Simulation summary

With HSE12s, we obtain for monoclinic Sc2O3 a volume of 10.9 Å³ per atom. Experiment gives Sc2O3 (Ia-3) a volume of 11.92 Å³/atom (diffraction).
Calculations on trigonal In3Pd2 (#164) (uniaxial strain ∥ [11-20]: +2%) with HISS yield a volume of 20.0 Å³ per atom.
With hybrid DFT (HSE06), we obtain for monoclinic Pt5Pd (#12) a volume of 15.1 Å³ per atom.
With DFT (r2SCAN), we obtain for trigonal AlGa4YN6 (#156) a volume of 12.2 Å³ per atom.
With MACE-MPA-0 (machine-learned potential), we obtain for orthorhombic Pt8MoCrV2 (#69) (remark: not the ground state) a volume of 14.9 Å³ per atom.
Calculations on orthorhombic BN (#42) with DFT-LDA yield a volume of 8.8 Å³ per atom. In experiments on BN (F-43m), the volume is 5.91 Å³/atom (diffraction).
With r2SCAN+rVV10, we obtain for tetragonal Pb4Sn2SiO8 (#119) a volume of 19.0 Å³ per atom.
With GFN1-xTB (tight binding), we obtain for rhombohedral ordered Sn0.2Si0.8C (#160) a volume of 11.6 Å³ per atom.
With DFT (r2SCAN), we obtain for RbF2 (I4/mmm) a volume of 18.7 Å³ per atom.
Calculations on MgZn2O3 (Imm2) with SevenNet-l3i5 (machine-learned potential) yield a volume of 12.3 Å³ per atom.
With r2SCAN+rVV10, we obtain for cubic InCoMn2 (#216) (biaxially strained by -1.5% in the (111) plane) (remark: not the ground state) a volume of 14.2 Å³ per atom.
With DFT (r2SCAN), we obtain for rhombohedral ordered W0.5Mo0.5O3 (#160) (under 8 GPa) a volume of 13.4 Å³ per atom.
Calculations on Ca2Al3 (Immm) with SOGGA yield a volume of 23.9 Å³ per atom.
With DFT (PBEsol), we obtain for orthorhombic Ir6Hf3InMg2 (#71) a volume of 16.1 Å³ per atom.
With rVV10, we obtain for BiSbS2F2 (Pmn21) a volume of 19.4 Å³ per atom.
Calculations on trigonal Ga2Rh2Ge (#164) with hybrid DFT (HSE06) yield a volume of 15.4 Å³ per atom.
Calculations on BaGa2Sb (P4mm) with DFT (PBEsol) yield a volume of 28.6 Å³ per atom.
With DFT (r2SCAN), we obtain for tetragonal YMgNO (#123) a volume of 12.7 Å³ per atom.
Calculations on hexagonal Al2Pd3Y (#191) with DFT-LDA yield a volume of 16.7 Å³ per atom.
With DFT (PBEsol), we obtain for tetragonal ScFe2CrN (#123) (remark: doubtful: the cell isn't fully relaxed) a volume of 11.0 Å³ per atom.
With EAM (force field), we obtain for orthorhombic NiW (#63) a volume of 14.0 Å³ per atom.
Calculations on tetragonal CoCd4 (#87) (biaxially strained by +2.25% in the (001) plane) with hybrid DFT (HSE06) yield a volume of 19.5 Å³ per atom.
Calculations on triclinic BiIrBa2O6 (#2) with HSEsol yield a volume of 14.8 Å³ per atom.
Calculations on cubic SnSc2Se4 (#227) with DFT (PBEsol) yield a volume of 26.8 Å³ per atom.